First-principles data

Pb4CdS5 [I4/m, No. 87] was studied in PET-OMat-S (machine-learned potential), where its ΔE_f equals -0.53 eV/atom.
Ti3InS6 [R-3, No. 148] was studied in DFT-PBEsol, where its ΔE_f equals -1.28 eV/atom.
Within r2SCAN+SOC, BaCu2Si [P6_3/mmc, No. 194] (remark: doubtful: it includes the strain energy of another functional's geometry) is found to have a ΔE_f of -0.30 eV/atom.
AuAg4 [I4/mmm] was studied in PET-OMat-S (machine-learned potential), where its ΔE_f equals -0.03 eV/atom.
Ta2Nb3V2N7 [P3m1, No. 156] was studied in vdW-DF-C09 (remark: doubtful: it includes the strain energy of another functional's geometry), where its ΔE_f equals -1.59 eV/atom.
Within r2SCAN-L, InAl4GaSe5S [Cm] (remark: doubtful: it includes the strain energy of another functional's geometry) is found to have a ΔE_f of -0.79 eV/atom.
Nb5S4 [I4/m, No. 87] was studied in AM05 (remark: doubtful: it includes the strain energy of another functional's geometry), where its ΔE_f equals -0.99 eV/atom.
MnHfF6 [R-3, No. 148] was studied in DFT-HSE06 (remark: doubtful), where its ΔE_f equals -3.60 eV/atom.
Within DFT-r2SCAN, Zr2TaGe6 [C222, No. 21] is found to have a ΔE_f of -0.42 eV/atom.
Within SevenNet-l3i5 (machine-learned potential), Fe2PdB2 [P4/mbm, No. 127] is found to have a ΔE_f of -0.18 eV/atom.
Within DFT-r2SCAN, HgGa2S2Se2 [C2, No. 5] is found to have a ΔE_f of -0.65 eV/atom.
Within DFT-PBEsol, VB3 [C2/m, No. 12] is found to have a ΔE_f of -0.57 eV/atom.
Within optPBE-vdW, LaZn2GeC [Cmcm] is found to have a ΔE_f of -0.13 eV/atom.
SrPt2GaAl [I-4m2, No. 119] was studied in DFT-r2SCAN, where its ΔE_f equals -0.98 eV/atom.
Within MACE-MPA-0 (machine-learned potential), TiRu4Ge3 [Pmmm, No. 47] is found to have a ΔE_f of -0.43 eV/atom.
CaInF6 [Fm-3m] was studied in r2SCAN+D3(BJ), where its ΔE_f equals -2.80 eV/atom.
TiNb5Ta2C6 [Amm2, No. 38] was studied in r2SCAN+SOC (remark: doubtful: it includes the strain energy of another functional's geometry), where its ΔE_f equals -0.70 eV/atom.
HfZrTi2S4Se4 [C2/m] was studied in r2SCAN+D3(BJ), where its ΔE_f equals -1.55 eV/atom.
Co2NiAl3 [P4/mmm, No. 123] was studied in DFT-PBEsol, where its ΔE_f equals -0.63 eV/atom.
Within MACE-MPA-0+D3(BJ) (machine-learned potential), Ca2PtO4 [Pbam] is found to have a ΔE_f of -2.24 eV/atom.
alpha-NaHg was studied in DFT-PBEsol, where its ΔE_f equals -0.25 eV/atom. In the lab, it shows a formation enthalpy of -47.3 kJ/mol (powder, 291 K, calorimetry).
K2In3 [I4/mmm, No. 139] was studied in PET-OMat-S (machine-learned potential), where its ΔE_f equals -0.12 eV/atom.
Ge2Te3 [P-31m, No. 162] was studied in SevenNet-0 (machine-learned potential) (remark: doubtful: it includes the strain energy of another functional's geometry), where its ΔE_f equals -0.08 eV/atom.
Zn2Ge3O8 [C2/m, No. 12] was studied in DFT (LDA) (remark: doubtful: it includes the strain energy of another functional's geometry), where its ΔE_f equals -1.87 eV/atom.
Within SOGGA11, Co3IrPt4Si4 [I-42m, No. 121] is found to have a ΔE_f of -0.46 eV/atom.
Within DFT (LDA), Y2Au2Zn2Hg [C2/m, No. 12] (remark: doubtful: it includes the strain energy of another functional's geometry) is found to have a ΔE_f of -0.63 eV/atom.
Nb2Mn3Al [P6_3/mmc, No. 194] was studied in DFT-PBEsol, where its ΔE_f equals -0.25 eV/atom.
Within DFT-HSE06, Cs2KRhCl6 [Fm-3m, No. 225] is found to have a ΔE_f of -1.66 eV/atom.
In5AlAs2P2Sb2 [Pm, No. 6] was studied in r2SCAN+rVV10 (remark: doubtful: it includes the strain energy of another functional's geometry), where its ΔE_f equals -0.29 eV/atom.
Within DFT-PBEsol, In2Cu2Hf2SeS5 [Pm, No. 6] is found to have a ΔE_f of -0.94 eV/atom.
CaIn2Te3S [C2, No. 5] was studied in PET-MAD-S 1.6+D3(BJ) (machine-learned potential), where its ΔE_f equals -0.88 eV/atom.
Within DFT-PBEsol, La3Tl4Sn2 [C2/m] is found to have a ΔE_f of -0.52 eV/atom.